DFT results

Task: estimate the r2SCAN result for GaN (gallium nitride).
Answer: average volume per atom 11.4 Å^3/atom
Experiment gives GaN (P63mc) a volume of 11.52 Å³/atom (diffraction).

Q: What does MACE-MPA-0 (machine-learned potential) give for CsAgO (space group I4/mmm) (started as I-4m2)?
A: The average volume per atom is 28.2 Å^3/atom.
Experimentally, it has a volume of 26.96 Å³/atom (diffraction).